r²SCAN predicts that SnIrCoMn [Pmmm] (remark: doubtful: it relaxed to a cell whose proportions differ from the given one's by over 8%) has a volume of 14.7 Å³ per atom. GGA-PBEsol predicts that CoRhBaAs2 [F222] has a volume of 19.7 Å³ per atom. SevenNet-l3i5 (machine-learned potential) gives HgMg3Te4 [Pm] a volume of 35.3 Å³ per atom. GGA-PBEsol gives BaB2GeO6 [R-3] a volume of 11.7 Å³ per atom. r2SCAN+D4 gives Ag4C2S3O3 [Pm] a volume of 17.2 Å³ per atom. HSE predicts that TiTaZn4 [P4/mmm] has a volume of 15.3 Å³ per atom. mBEEF gives Zr4N2AsSb [P-6m2] a volume of 16.4 Å³ per atom. GGA-PBEsol gives Al3NP2 [P3m1] (-3% biaxial strain parallel to (0001)) a volume of 16.1 Å³ per atom. optB88-vdW gives RuMgAs [P-62m] a volume of 15.9 Å³ per atom. PBEsol+D3(BJ) gives Al2PAs [P-4m2] (at 2 GPa) a volume of 20.6 Å³ per atom. r²SCAN gives AlBP2 [P3m1] (at 5 GPa) a volume of 15.3 Å³ per atom. HSE predicts that Cu2Ru3W [P4/mmm] has a volume of 13.4 Å³ per atom. MACE-MPA-0 (machine-learned potential) gives Au3Zr [I4/mmm] a volume of 18.7 Å³ per atom. EAM (force field) predicts that Ni2Ti [Fd-3m] has a volume of 12.9 Å³ per atom. revTPSS predicts that Mo2RuNi [P4/mmm] has a volume of 13.6 Å³ per atom. r2SCAN+D4 predicts that B2AsN [P-4m2] (at 8 GPa) has a volume of 9.2 Å³ per atom. HSE predicts that Sr2PdO4 [Cmmm] has a volume of 16.5 Å³ per atom. r2SCAN+SOC predicts that GaMo2C [R3m] has a volume of 13.1 Å³ per atom. GGA-PBEsol predicts that Mg3Ba2Si [R-3m] has a volume of 28.2 Å³ per atom. HSE predicts that Mn3SnAs [P-4m2] has a volume of 22.6 Å³ per atom. SevenNet-l3i5+D3(BJ) (machine-learned potential) gives Zn7Se4S2Te [Cm] a volume of 22.5 Å³ per atom. PET-OMat-S (machine-learned potential) predicts that monoclinic wolframite-type WCuO4 (remark: not the ground state) has a volume of 11.4 Å³ per atom. In the lab, WCuO4 (P-1) shows a volume of 11.10 Å³/atom (diffraction). r²SCAN predicts that ZnLiZr2Sc8 [I4/mmm] has a volume of 22.8 Å³ per atom. GGA-PBEsol gives IrNi2InB [P4/mmm] a volume of 12.5 Å³ per atom.